[TM] V-Mo-Rh-Ga compound V3Mo3RhGa (space group No. 146), 1 + 1 superlattice: calculated bandgap = 0.00 eV
[DFT-PBEsol] Lu2NiIrAl4 (space group C2/m), 2 + 2 superlattice: calculated bandgap = 0.00 eV
[TM] ZrTiSe2H2Br2 (space group R3m), 1 + 1 superlattice: calculated bandgap = 1.29 eV
[DFT-HSE06] Ti2TaNb (space group Pmm2), 1 + 1 superlattice: calculated bandgap = 0.00 eV
[rSCAN] SrLiBiTe3 (strontium lithium bismuth telluride) (space group No. 11): calculated bandgap = 1.47 eV
[DD-r²SCANH] RbK2Cu3P2 (space group R-3m): calculated bandgap = 2.48 eV
[DFT-HSE06] MgAl2Se4 (magnesium aluminum selenide) (space group No. 111): calculated bandgap = 3.08 eV
[DFT-HSE06] ordered V3Al0.5Ga0.5 (space group No. 200), 1 + 1 superlattice: calculated bandgap = 0.00 eV
[r²SCAN+SOC] La-Au-In-Ga compound LaAuInGa2 (space group No. 44): calculated bandgap = 0.00 eV
[r²SCAN-L] ZrTaV2Ge2 (zirconium tantalum vanadium germanide) (space group No. 99): calculated bandgap = 0.00 eV
[HISS] PbSnSe2 (lead tin selenide), free-standing 2D crystal, two layers, turned 180°, Pb over a deeper Se: calculated bandgap = 0.00 eV
[evGW@r²SCAN] SnSeS (space group No. 7), 2 + 2 superlattice (remark: doubtful: the k-mesh, or the interpolation on it, may be too coarse): calculated bandgap = 3.30 eV [experiment: SnSeS (alloy, P-3m1): band gap = 1.59 eV (nanostructure, diffuse reflectance)]